DFT results

| compound | symmetry | system | method | remark | result | measured |
|---|---|---|---|---|---|---|
| Ga₅InP₆ | P3m1 | - | HSE06@PBE | - | computed largest gap near E_F 1.596 eV; computed energy of the lowest unoccupied state relative to the highest occupied state 1.596 eV | - |
| ordered Mg₀.₂₅Zn₀.₇₅O | Pm3̄m | - | WC | - | computed largest gap near E_F 0.980 eV; computed energy of the lowest unoccupied state relative to the highest occupied state 0.980 eV | Mg0.25Zn0.75O (alloy, wurtzite, P63mc): band gap 3.8 eV (film, 300 K, optical absorption) |
| Zn₅SSe₂Te₂ | Cm | neutral Se-on-Te antisite defect (site 1 of 2), 30 atoms per supercell | HSE06@PBE | - | computed largest gap near E_F 1.333 eV; computed energy of the lowest unoccupied state relative to the highest occupied state 1.333 eV | - |
| elpasolite YLiCs₂Cl₆ | Fm3̄m | Rb dopant on a Cs site, site fraction 1/8 | HSEsol | - | computed largest gap near E_F 6.293 eV; computed energy of the lowest unoccupied state relative to the highest occupied state 6.293 eV | undoped YLiCs2Cl6 (Fm-3m): band gap 7.5 eV (estimate from optical spectroscopy) |
| ordered Al₀.₅Ga₀.₅N | P3m1 | Ti dopant on an Al site (site 3 of 3), 16.7% Ti doping | revPBE | doubtful: the moment doesn't fit the electron count, so bands are partly filled on this k-mesh | computed largest gap near E_F 1.615 eV; computed energy of the lowest unoccupied state relative to the highest occupied state 0.000 eV | - |
| Cd₃SeTe₂ | Pm | neutral Te-on-Se antisite defect (site 2 of 2), 24 atoms per supercell | HSE06@PBE | - | computed largest gap near E_F 1.306 eV; computed energy of the lowest unoccupied state relative to the highest occupied state 1.306 eV | - |
| ordered Zr₀.₅Hf₀.₅O₂ | P4̄m2 | neutral Hf self-interstitial, 24 atoms per supercell | r2SCAN | - | computed largest gap near E_F 2.407 eV; computed energy of the lowest unoccupied state relative to the highest occupied state 0.983 eV | - |
| ordered GaTe₀.₁₂₅Se₀.₈₇₅ | P3m1 | - | r²SCAN+D3(BJ) | - | computed largest gap near E_F 0.958 eV; computed energy of the lowest unoccupied state relative to the highest occupied state 0.958 eV | - |
| ordered Mg₀.₇₅Zn₀.₂₅O | R3̄m | neutral interstitial H, 32 atoms per supercell | WC | - | computed largest gap near E_F 2.790 eV; computed energy of the lowest unoccupied state relative to the highest occupied state 0.000 eV | - |
| ordered GaSe₀.₂₅S₀.₇₅ | P3m1 | at a (0001) biaxial strain of -2.4% | HSE06@PBE | - | computed largest gap near E_F 2.336 eV; computed energy of the lowest unoccupied state relative to the highest occupied state 2.336 eV | - |
| AlGa₂N₃ | P3m1 | C dopant on a N site (next to 3 Al and 1 Ga), site fraction 1/12 | vdW-DF-cx | - | computed largest gap near E_F 1.877 eV; computed energy of the lowest unoccupied state relative to the highest occupied state 0.000 eV | AlGa2N3 (alloy, P63mc): band gap 4.09 eV (film, photoluminescence peak) |
| S | P3221 | As substituting for S, 1 in 27 | HSE06@PBE | doubtful | computed largest gap near E_F 1.720 eV | undoped S (Fddd): band gap 2.65 eV (298 K) |
| GeBi3SbSe7 | P3m1 | neutral Ge-on-Se antisite (site 7 of 7), 36-atom cell | r²SCAN0 | - | computed largest gap near E_F 0.704 eV; computed energy of the lowest unoccupied state relative to the highest occupied state 0.704 eV | - |
| MoW₃S₄Se₄ | Pm | - | PBE+D3(BJ) | - | computed largest gap near E_F 0.740 eV; computed energy of the lowest unoccupied state relative to the highest occupied state 0.740 eV | - |
| ordered CdTe₀.₅Se₀.₅ | C222 | neutral missing Te atom, -3.6% equibiaxial strain in (110) ∥ cubic {100}, supercell size: 32 atoms | r²SCANh+D4 | - | computed largest gap near E_F 1.857 eV; computed energy of the lowest unoccupied state relative to the highest occupied state 1.857 eV | - |
| ordered Ge₁.₅Si₁.₅N₄ | R3 | neutral missing Ge atom, 28 atoms per supercell | r²SCANh | - | computed largest gap near E_F 1.837 eV; computed energy of the lowest unoccupied state relative to the highest occupied state 1.371 eV; total spin magnetic moment of the cell 4 μ_B; maximum local spin moment 0.590 μ_B | - |
| ordered Ga₀.₂₅Al₀.₇₅N | P4̄3m | C dopant on a N site, site fraction 1/16 | HSE06 | - | computed largest gap near E_F 3.271 eV; computed energy of the lowest unoccupied state relative to the highest occupied state 0.000 eV; total spin magnetic moment of the cell 1 μ_B; maximum local spin moment 0.291 μ_B | Ga0.25Al0.75N (alloy, wurtzite, P63mc): band gap 5.25 eV (film, 300 K, deep-UV photoluminescence) |
| ordered MoS₀.₅Se₁.₅ | P6̄m2 | - | LDA | - | computed largest gap near E_F 0.318 eV; computed energy of the lowest unoccupied state relative to the highest occupied state 0.318 eV | - |
| NaRbH₂O₂ | Pm | neutral Na-on-Rb antisite defect, 48 atoms per supercell | r2SCAN | - | computed largest gap near E_F 3.058 eV; computed energy of the lowest unoccupied state relative to the highest occupied state 3.058 eV | - |
| ordered SnS₁.₂₅Se₀.₇₅ | R3m | - | HSE06@PBE | - | computed largest gap near E_F 1.359 eV; computed energy of the lowest unoccupied state relative to the highest occupied state 1.359 eV | SnS1.25Se0.75 (alloy, P-3m1): optical gap 1.71 eV (300 K, piezoreflectance) |
| ordered Sb₂S₁.₅Te₁.₅ | - | nanosheet | r2SCAN | - | computed largest gap near E_F 1.046 eV; computed energy of the lowest unoccupied state relative to the highest occupied state 1.046 eV | - |
| YLiS₂ | R3̄m | - | HSE06 | - | computed largest gap near E_F 2.904 eV; computed energy of the lowest unoccupied state relative to the highest occupied state 2.904 eV | - |
| spinel MoNa₂O₄ | - | - | optB88-vdW | - | computed largest gap near E_F 4.366 eV; computed energy of the lowest unoccupied state relative to the highest occupied state 4.366 eV | optical gap 4.57 eV (absorption edge from [F(R)hv]^2 plot, UV-Vis diffuse reflectance) |
| 8H-ZnS | - | Se dopant on a S site (site 1 of 4), site fraction 1/24 | PBE0@PBE | - | computed largest gap near E_F 3.828 eV; computed energy of the lowest unoccupied state relative to the highest occupied state 3.828 eV | undoped ZnS (8H, P63mc): band gap 3.83 eV |
| ordered Sn₀.₅Si₀.₅O₂ | P2 | N dopant on an O site (site 2 of 6), 4.17% N doping | PBE | - | computed largest gap near E_F 1.755 eV; computed energy of the lowest unoccupied state relative to the highest occupied state 0.519 eV | - |
| beta-Ge3N4 | P63/m | neutral Ge vacancy, 28-atom cell | HSE06 | doubtful: the step to a band edge, which was taken from another method's bands, may not hold here | computed largest gap near E_F 1.145 eV; computed energy of the lowest unoccupied state relative to the highest occupied state 0.000 eV | - |
| SnSSe | P3m1 | - | r²SCAN0 | - | computed largest gap near E_F 2.206 eV; computed energy of the lowest unoccupied state relative to the highest occupied state 2.206 eV | SnSSe (alloy, P-3m1): band gap 1.59 eV (nanostructure, diffuse reflectance) |
| TiSnPb₂O₆ | R3m | neutral Sn-on-Pb antisite defect (site 1 of 2), 30 atoms per supercell | r2SCAN | - | computed largest gap near E_F 2.419 eV; computed energy of the lowest unoccupied state relative to the highest occupied state 2.419 eV | - |
| AlGaInAs₃ | Cm | neutral missing As atom (next to 2 Al, 1 Ga and 1 In), 36 atoms per supercell | PBEsol0 | doubtful | computed largest gap near E_F 1.048 eV; total spin magnetic moment of the cell 1 μ_B | - |
| TiSi₃C₄ | P3m1 | - | PBE | - | computed largest gap near E_F 1.028 eV; computed energy of the lowest unoccupied state relative to the highest occupied state 1.028 eV | - |
| AlGa₅P₂As₄ | Pm | - | HSE06@PBE | - | computed largest gap near E_F 1.850 eV; computed energy of the lowest unoccupied state relative to the highest occupied state 1.850 eV | - |
| ordered Sn₀.₂₅Si₀.₇₅C | P3m1 | - | HSE06 | - | computed largest gap near E_F 1.916 eV; computed energy of the lowest unoccupied state relative to the highest occupied state 1.916 eV | - |